| crystal | space group | system | method | remark | result | experimental value |
|---|---|---|---|---|---|---|
| CaZn3Al | I4mm | (100) surface, 10.4 Å film | r2SCAN+D3(BJ) | - | electronic DOS in a window of about ±0.2 eV centered on the Fermi energy 0.457 states/eV per atom | - |
| NiV2Se4 | C2/m | - | SG4 | - | electronic DOS in a window of about ±0.2 eV centered on the Fermi energy 0.804 states/eV per atom | - |
| ErTiSi | P4/nmm | - | v2-sregTM | - | electronic DOS in a window of about ±0.2 eV centered on the Fermi energy 2.317 states/eV per atom; near-EF spin polarization -65.57 %; largest atomic spin magnetic moment 2.701 μ_B | ordered moment 8.4 μB (for Er, give or take 0.5, at 2 K, by neutron diffraction, on a powder) |
| LiTiFePt (110) | F-43m | d_slab = 8.3 Å | DFT-LDA | - | electronic DOS in a window of about ±0.2 eV centered on the Fermi energy 0.962 states/eV per atom; near-EF spin polarization -51.68 %; largest atomic spin magnetic moment 2.338 μ_B | - |
| Hf5C4N (001) | I4/m | d_slab = 9.2 Å | HSE03 | - | electronic DOS in a window of about ±0.2 eV centered on the Fermi energy 0.129 states/eV per atom | - |
| TaWMo2P4 (11-20) | P3m1 | d_slab = 4.8 Å | r2SCAN meta-GGA | - | electronic DOS in a window of about ±0.2 eV centered on the Fermi energy 0.438 states/eV per atom | - |
| TaMn2Co3 (010) | Cmmm | d_slab = 6.2 Å | PBEsol+SOC | - | electronic DOS in a window of about ±0.2 eV centered on the Fermi energy 0.893 states/eV per atom; largest atomic spin magnetic moment 3.422 μ_B; maximum absolute local orbital moment 0.052 μ_B | - |
| ScIrCoIn | F-43m | - | r2SCAN meta-GGA | - | electronic DOS in a window of about ±0.2 eV centered on the Fermi energy 0.369 states/eV per atom; mean Fermi speed 2.867 10⁵ m/s | - |
| NiHfAs2 | - | (100)-cut slab, with a thickness of about 10 Å, orientation given in the ordered crystal's own axes | HSE06 hybrid DFT | - | electronic DOS in a window of about ±0.2 eV centered on the Fermi energy 0.371 states/eV per atom | - |
| MgRuGa | - | (100)-cut slab, with a thickness of about 10 Å, orientation given in the ordered crystal's own axes | DFT (PBEsol) | - | electronic DOS in a window of about ±0.2 eV centered on the Fermi energy 0.585 states/eV per atom | - |
| YGe (001) | I4_1/amd | d_slab = 16.0 Å | HSE06 hybrid DFT | - | electronic DOS in a window of about ±0.2 eV centered on the Fermi energy 0.560 states/eV per atom | - |
| IrPt | - | (001)-cut slab, thickness: approx. 8 Å | HSE06 hybrid DFT | - | electronic DOS in a window of about ±0.2 eV centered on the Fermi energy 0.851 states/eV per atom | - |
| Pd2Te3 (10-11) | R-3m | d_slab = 14.3 Å | BEEF-vdW | - | electronic DOS in a window of about ±0.2 eV centered on the Fermi energy 0.484 states/eV per atom | - |
| Y2CoZn (110) | Fm-3m | d_slab = 12.0 Å | DFT-LDA | - | electronic DOS in a window of about ±0.2 eV centered on the Fermi energy 0.876 states/eV per atom | - |
| Y6FeSn2 (10-10) | P-62m | d_slab = 20.9 Å | DFT (PBEsol) | - | electronic DOS in a window of about ±0.2 eV centered on the Fermi energy 0.937 states/eV per atom; near-EF spin polarization 0.61 %; largest atomic spin magnetic moment 1.481 μ_B | - |
| ScAl2 (10-10) | P6_3/mmc | d_slab = 9.2 Å | DFT (PBEsol) | - | electronic DOS in a window of about ±0.2 eV centered on the Fermi energy 0.809 states/eV per atom | - |
| VMoSi | P-62m | (10-10) surface, 5.7 Å film | DFT-LDA | - | electronic DOS in a window of about ±0.2 eV centered on the Fermi energy 0.904 states/eV per atom | - |
| CsGaP (100) | Immm | d_slab = 5.8 Å | HSE06 hybrid DFT | doubtful: the run may have ended in a false, metastable or unconverged electronic or spin state | electronic DOS in a window of about ±0.2 eV centered on the Fermi energy 0.672 states/eV per atom | - |
| Co2Pt2NiAl | - | (110)-cut slab, thickness ~8 Å, Ti replacing the outermost Al atoms | r2SCAN meta-GGA | - | electronic DOS in a window of about ±0.2 eV centered on the Fermi energy 0.759 states/eV per atom; near-EF spin polarization -38.44 %; largest atomic spin magnetic moment 2.263 μ_B | - |
| SrGa5 (11-20) | P6/mmm | d_slab = 9.1 Å | r2SCAN meta-GGA | doubtful | electronic DOS in a window of about ±0.2 eV centered on the Fermi energy 0.472 states/eV per atom | - |
| HfTaAg | P4/nmm | (101) surface, 12.8 Å film | r2SCAN+D3(BJ) | - | electronic DOS in a window of about ±0.2 eV centered on the Fermi energy 0.916 states/eV per atom | - |
| Sr2LaTe3 | P-3m1 | - | MVS | - | electronic DOS in a window of about ±0.2 eV centered on the Fermi energy 0.351 states/eV per atom | - |
| Sc6Zr2Ag (10-10) | P-62m | d_slab = 21.8 Å | DFT (PBEsol) | - | electronic DOS in a window of about ±0.2 eV centered on the Fermi energy 1.370 states/eV per atom | - |
| Ir2CoZn (11-20) | R3m | d_slab = 4.0 Å | DFT (PBEsol) | - | electronic DOS in a window of about ±0.2 eV centered on the Fermi energy 1.315 states/eV per atom; near-EF spin polarization -26.59 %; largest atomic spin magnetic moment 1.840 μ_B | - |